When Al2Cu (space group Pmmm) is calculated with PBEsol, the bulk modulus B0 is 85 GPa. As measured, Al2Cu (I4/mcm) has a bulk modulus of 117 GPa (powder, equation of state fit).